Calculated properties

ordered Hf0.75Zr0.25O2 [P-4m2], (001) in-plane biaxial strain of -1.2%; LDA; calculated lowest direct band-gap energy E_dir: 4.346 eV
ordered Si0.125Ge0.875 [P3m1]; PBE; ΔEf: 0.0 eV atom⁻¹
In3AlO6 [R-3], R3 order with 12% unlike pairs; SevenNet-0 (machine-learned potential); ΔEf: -1.9 eV atom⁻¹
rock-salt rubidium iodide [Fm-3m]; HSE06@PBE; calculated band-gap energy: 4.7 eV; vs expt.: band gap 6.1 eV (rocksalt)
WReSe4 [P-6m2], at a pressure of 2 GPa; PBEsol; N(E) within ~0.2 eV of EF: 0.517 states/eV per atom
ScTaH2 [Pmmm]; PBE; volume per atom: 12 Å³ per atom
ordered Mg0.2Zn0.8O [R3m], (10-10) in-plane biaxial strain of -2%; PBEsol; electron effective mass: 0.18 m_0
Ti3InN4 [Pm-3m]; SevenNet-l3i5 (machine-learned potential); bulk elastic modulus: 280 GPa
ordered Mg0.5Cd0.5 [Fd-3m]; PBE; calculated band-gap energy: 0.0 eV
ZrSiC2 [P3m1]; PBEsol; calculated lowest direct band-gap energy E_dir: 0.832 eV
Cu3AsP2Cl2 [Fmm2], at a pressure of 1.5 GPa; PBE; lattice constant a: 6.554 Å; unit cell dimension b: 8.019 Å; lattice parameter c: 12.27 Å; density: 4.103 g/cm^3; average distance from each atom to its closest neighbor: 2.296 Å; distance from arsenic to the closest atom in its first coordination shell: 2.291 Å
B1 lanthanum monosulfide; WC; bulk elastic modulus: 91 GPa; vs expt.: bulk modulus 89 GPa
Na5AgF6 [P2/m], +0.8% [100] uniaxial strain; LDA (remark: doubtful); directionally averaged hole effective mass (harmonic mean): 8.755 m_0
ordered Sc0.75Al0.25N [P-43m], -0.75% [110] uniaxial strain; PBEsol; lowest q = 0 optical phonon frequency ν_opt (minus sign if imaginary): 218.3 1/cm
tungsten digermanide [I4/mmm]; r2SCAN (remark: without LO-TO splitting); top zone-centre optical mode: 274 1/cm
ZB indium phosphide; PBE; density: 4.577 g/cm^3; average distance from each atom to its closest neighbor: 2.580 Å; lattice constant a: 5.959 Å; minimum nearest-neighbour distance for In: 2.580 Å; vs expt.: density 4.81 g/cm³, a = 5.87 Å (cubic, single crystal)
SrCaTi2O6 [Cmmm], +2% biaxial strain in the (001) plane, other dimensions held; r2SCAN (remark: doubtful); E(ε) − E(0): 11.47 meV atom⁻¹
Sr2ZrSnO6 [P4/mbm]; HSE06@PBE; calculated lowest direct band-gap energy E_dir: 4.666 eV
Cd2AgAl [F-43m]; SCAN; N(E) within ~0.2 eV of EF: 0.362 states/eV per atom
Pb3CdS2Te2 [P4/mmm]; SCAN (remark: doubtful); N(E) within ~0.2 eV of EF: 0.099 states/eV per atom
zinc-blende CdTe [F-43m]; PBE; volume per atom: 36 Å³ per atom; vs expt.: volume 34.01 Å³/atom (diffraction)
HgSnSTe [P4/mmm], at a pressure of 1.5 GPa; LDA; volume per atom: 25 Å³ per atom
CdSn2ZnO4 [P4mm], on the lattice of MgSn2ZnO4; LDA; calculated lowest direct band-gap energy E_dir: 1.165 eV
ordered Ta0.4Nb0.6N [C2/m], at a pressure of 2 GPa; PET-OMat-S (machine-learned potential); volume per atom: 11 Å³ per atom